C10H10F6IN2P [C2/m] by r2SCAN+rVV10+SOC -> volume per atom 11.6 Å³ per atom; vs expt.: volume = 12.43 Å³/atom (170 K, diffraction)
C10H16O5 [P1], at a pressure of 0.5 GPa by rVV10 (remark: without LO-TO splitting) -> ω_max(Γ) 3335 cm⁻¹
SrTa2O6 [P-31m] by HSE06 hybrid DFT -> electron effective mass 1.43 m_0
ZrHf4Co [P4/mmm], +2.4% [001] uniaxial strain, lateral dimensions fixed by r2SCAN+SOC -> density of states N(E) averaged over approximately E_F ± 0.2 eV 1.087 states/eV per atom
stannite Cu2ZnGeS4 [I-42m] by DFT (PBEsol) -> strong-absorption edge at α = 10 × 10⁴ cm⁻¹ 1.453 eV, R at 589 nm 26.68 %, n at 589 nm 2.945, Im(ñ) at 589 nm 0.710, n at 193 nm 2.379, Im(ñ) at 193 nm 1.980; vs expt.: Cu2ZnGeS4 (phase not stated): refractive index = 2.65 (at 886 nm, at photon energy 1.4 eV)
Sc2FeAlC [P4/mmm], at a pressure of 6 GPa by DFT (PBEsol) -> volume per atom 14.1 Å³ per atom
Ca4CdSn2 [R-3m] by PET-OMat-S (machine-learned potential) (remark: without LO-TO splitting) -> ω_max(Γ) 171 cm⁻¹
ordered CuInTe1.5S0.5 [C2], uniaxial strain ε = +2.4% along [001] by DFT-LDA (remark: doubtful: the gap is so narrow that the bands may be crossed or inverted) -> calculated band-gap energy 0.08 eV
W2Co2NiRh [C2], (001)-plane biaxial strain: +0.8% by DFT (PBEsol) -> calculated band-gap energy 0.00 eV
RhPtNiGa [F-43m], (110)-plane biaxial strain: +2.25% by DFT-LDA -> element-resolved orbital moment for the most magnetic element 0.041 μ_B, total energy per atom referenced to zero strain 13.80 meV atom⁻¹, avg. in-plane stress (+ = tension) 7.208 GPa
TaMn2Ga [P4/mmm], +3.6% biaxial strain in the (001) plane, other dimensions held by rMS-RPBEl -> calculated band-gap energy 0.00 eV
MgVGaO4 [Imma] by DFT (PBEsol) -> volume per atom 10.2 Å³ per atom
HfIr6Sn [P4/mmm] by PET-OMat-S (machine-learned potential) -> ΔE_f -0.40 eV/atom
Fe5Co5PtNi [Imm2], (001)-plane biaxial strain: -0.5% by MACE-MPA-0 (machine-learned potential) -> total energy per atom referenced to zero strain 0.217 meV atom⁻¹, avg. in-plane stress (+ = tension) -0.578 GPa
LaMgBi2 [I4/mmm] by SevenNet-0 (machine-learned potential) -> lowest Γ-point phonon frequency excluding acoustic modes (imaginary reported as negative) 32.72 cm⁻¹
PbCdSe2 [P3m1] by r2SCAN meta-GGA -> electron effective mass 0.37 m_0
Nb8Sn3AuC4 [Imm2], at a pressure of 1.5 GPa by DFT-LDA -> density of states N(E) averaged over approximately E_F ± 0.4 eV 0.504 states/eV per atom
LaVMnP2 [I-4m2] by r2SCAN meta-GGA (remark: doubtful) -> ΔE_f -1.12 eV/atom
La2CdPtO6 [R-3], uniaxial strain ε = -1.2% along [1-100] by HSE06 hybrid DFT -> volume per atom 13.7 Å³ per atom
Sn3S2Se2Te2 [P3m1] by r2SCAN+D3(BJ) -> ΔE_f -0.33 eV/atom
SnAsS3 [C2/m] by r2SCAN+rVV10 -> mass density 3.950 g/cc, avg. NN distance r_NN 2.433 Å, a-axis lattice constant 13.98 Å, lattice parameter b 3.707 Å, unit-cell edge length c 9.642 Å, lattice angle β of the conventional cell 102.8 deg
Ce2IrGe [P2_1/m], using the La2IrGe cell parameters by rVV10+SOC -> density of states N(E) averaged over approximately E_F ± 0.2 eV 2.794 states/eV per atom, maximum spin magnetic moment on a single atom 0.423 μ_B, largest magnitude of the atomic orbital moment μ_L 0.263 μ_B
Hf2InTe4 [P2/m] by DFT (PBEsol) -> ΔE_f -0.65 eV/atom
Sr2IrZn [P2_1/m] by PET-OMat-S (machine-learned potential) -> bulk modulus B 34 GPa
Au4Ag [I4/m] by EAM (force field) -> C44 47.04 GPa, ν (Hill average) 0.408, longitudinal wave speed c_L in a polycrystal 3.351 km/s, speed of sound (shear waves, polycrystal) 1.320 km/s, Debye temperature from elastic constants 173.7 K
Sn2Pb3Si3 [Amm2], (001)-plane biaxial strain: -0.75% by r2SCAN meta-GGA (remark: doubtful: the k-mesh, or the interpolation on it, may be too coarse) -> density of states N(E) averaged over approximately E_F ± 0.2 eV 0.115 states/eV per atom
ordered ZrI2Br0.5Cl0.5 [Pm], at a pressure of 3 GPa by r2SCAN+D3(BJ) -> calculated band-gap energy 0.00 eV
MnI3 [P6_3/mcm], up-down-up-down spin configuration by HSE06 hybrid DFT -> net spin moment 0.00 μ_B/atom
Sr4PdAu3 [Pmm2] by DFT (PBEsol) -> volume per atom 28.0 Å³ per atom
Ti3Se2Te4 [P-6m2] by r2SCAN+rVV10 -> volume per atom 26.8 Å³ per atom
MnFeZrGe2 [I-4m2], (110)-plane biaxial strain: +3% by MVS -> net spin moment 1.12 μ_B/atom
BaCaAg4Ge2S8 [P222] by MN15 -> calculated direct band gap 3.147 eV